Calculated properties

| Crystal | Symmetry | Case | Theory | Remark | Result | expt. |
|---|---|---|---|---|---|---|
| Hf₇NbC₂N₂ | Pmm2 | - | PBEsol | - | cell volume per atom 15 Å³ per atom | - |
| LaIrSbO₆ | P312 | - | LAK | - | total magnetic moment per atom 0.1 μ_B/atom | - |
| 8H-SiC | P63mc | +5.4% shear strain between [11-20] and [1-100] | GW (G₀W₀@HSE06) | - | calculated band gap 2.3 eV | unstrained SiC (8H, P63mc): band gap 2.86 eV (indirect, exciton gap) |
| Ti3C2Si | P63/mmc | - | MS1 | - | calculated band gap 0.0 eV | band gap 0 eV (a metal, no gap) |
| Fe₂Pd₇ | P3̄1m | - | PBEsol | - | near-Fermi-level density of states (DOS, window half-width ≈ 0.2 eV) 0.864 states/eV per atom; spin polarization near the Fermi level -51.62 %; maximum site-projected spin moment 3.137 Bohr magnetons | - |
| C4H8N2O3 | P21 | at 3 GPa | GW (G₀W₀@r2SCAN) | - | calculated band gap 7.4 eV | C4H8N2O3 (P21) at ambient pressure: optical gap 4.95 eV (powder, 300 K, optical absorption onset) |
| Ti₅Fe₄Ni | P4/mmm | - | r2SCAN | - | elastic modulus C33 301.3 GPa; elastic modulus C44 82.25 GPa; Poisson's ratio ν_H in the Hill approximation 0.303; longitudinal acoustic velocity (polycrystalline average) 6.876 km s⁻¹; aggregate shear-wave velocity V_S 3.658 km s⁻¹; elastic Debye temperature θ_D 520.2 K | - |
| MnPdP | Pmmn | ↑↑↓↓ | MS-PBEl | doubtful: it includes the strain energy of another functional's geometry | energy difference ΔE with respect to the FM-initialised solution 133.8 meV per Mn atom | - |
| CuLi8 | I4/mmm | - | PET-OMat-S (machine-learned potential) | - | E_f 0.0 eV per atom | - |
| FrCsMnF₅ | Pmmm | constrained to the FrRbMnF₅ lattice | r2SCAN | - | bulk elastic modulus 32 GPa | - |
| CaV3O8 | C2/m | - | HSE06 | - | total magnetic moment per atom 0.1 μ_B/atom | - |
| Ti₃SnO₈ | P2 | - | SCAN+rVV10 | - | calculated band gap 2.8 eV | - |
| V₂Co₃Cu | Amm2 | - | PBEsol | - | total magnetic moment per atom 0.2 μ_B/atom | - |
| YInTeSe | R3m | - | HSE06 | - | calculated band gap 0.5 eV | - |
| Ca₄Mg₄Si₃Ge | I4mm | (001) biaxial strain, ε = +0.5% | PBEsol | - | strain energy 0.301 meV/atom; average of the two in-plane principal stresses (tension taken as positive) 0.479 GPa | - |
| Zr₃PtS₆Se₂ | P3m1 | - | r2SCAN+D3(BJ) | - | electron effective mass 0.61 m_e | - |